r2SCAN predicts that Rb2HgGeSe4 [I-42m] (-0.5% (100) biaxial strain) has a V/N of 30.0 Å^3/atom.
LDA predicts that TaRuCo [P63/mmc] (uniaxial strain ε = -1.5% along [0001]) has a V/N of 13.1 Å^3/atom.
LDA predicts that MnN [P-62m] (remark: doubtful) has a V/N of 8.2 Å^3/atom.
optB88-vdW gives wurtzite GaP (-0.75% (10-10) biaxial strain) a V/N of 20.5 Å^3/atom. In experiments on unstrained GaP (F-43m), the volume is 20.24 Å³/atom (diffraction).
PBEsol gives Cs2TeBr3Cl3 [Cm] (remark: doubtful: it relaxed to a cell whose proportions differ from the given one's by over 8%) a V/N of 33.8 Å^3/atom.
r²SCAN+rVV10 predicts that SrBi2O4 [C2/m] (-2% uniaxial strain along [001]) has a V/N of 17.5 Å^3/atom.
r²SCAN+D3(BJ) gives Cd2OSe [P3m1] (under 1 GPa) a V/N of 21.5 Å^3/atom.
PBEsol gives NbSi4C2Ge3 [Imm2] a V/N of 16.3 Å^3/atom.
r2SCAN gives Y2Zn4AlGa3 [C222] a V/N of 17.9 Å^3/atom.
HSE06 predicts that CaPdNiP2 [I-4m2] has a V/N of 15.4 Å^3/atom.
r2SCAN predicts that BaPb3Sb2O [I4mm] has a V/N of 30.3 Å^3/atom.
vdW-DF-C09 predicts that Cs2HfF6 [P-3m1] has a V/N of 18.5 Å^3/atom. When it is measured, the volume is 19.65 Å³/atom (diffraction).
WC predicts that Sc3RuCu2 [P4/mmm] has a V/N of 16.3 Å^3/atom.
PBEsol gives Ga5SbAs4 [I-4] a V/N of 23.7 Å^3/atom.
PBEsol predicts that Mg3Zn2Cu [Cmmm] has a V/N of 16.4 Å^3/atom.
HSEsol predicts that Rh2CuAl [P4/mmm] has a V/N of 12.6 Å^3/atom.
SevenNet-l3i5 (machine-learned potential) predicts that ScSbO4 [C2/m] has a V/N of 14.2 Å^3/atom.
PET-OMat-S (machine-learned potential) gives AlB5N6 [P3m1] (under 5 GPa) a V/N of 6.6 Å^3/atom.
MACE-MPA-0+D3(BJ) (machine-learned potential) gives Ba5SrS2Se4 [C2/m] a V/N of 34.0 Å^3/atom.
LDA gives KCoTe2 [R3m] a V/N of 25.0 Å^3/atom.
r2SCAN predicts that BaW2O6 [C2/m] has a V/N of 15.1 Å^3/atom.
LDA gives Pt2AuZn3 [P4/mmm] a V/N of 14.1 Å^3/atom.
HSE06 gives Sr2InO3F [P4/nmm] a V/N of 15.8 Å^3/atom.
MACE-MPA-0 (machine-learned potential) gives NiPt2Cu2Ga [P2/m] a V/N of 13.4 Å^3/atom.
MACE-MPA-0 (machine-learned potential) gives rock-salt InN [Fm-3m] a V/N of 12.9 Å^3/atom. As measured, InN (P63mc) has a volume of 15.39 Å³/atom (diffraction).
HISS gives AgAu2Cu5 [Cmmm] a V/N of 14.1 Å^3/atom.
SOGGA predicts that Nb2CN [Amm2] has a V/N of 11.5 Å^3/atom.
MS2 gives Ge4Si3C [P3m1] a V/N of 19.1 Å^3/atom.
r²SCAN+D4 gives BeHgS2 [Pmc21] a V/N of 19.2 Å^3/atom.
TM predicts that Ta4FeCo [I422] has a V/N of 15.3 Å^3/atom.
PET-MAD-S 1.6 (machine-learned potential) predicts that LiH [R3m] (-3% (0001) biaxial strain) has a V/N of 7.6 Å^3/atom. As measured, unstrained LiH (Fm-3m) has a volume of 8.45 Å³/atom (diffraction).
r2SCAN predicts that La2AlTe [Cmcm] has a V/N of 32.5 Å^3/atom.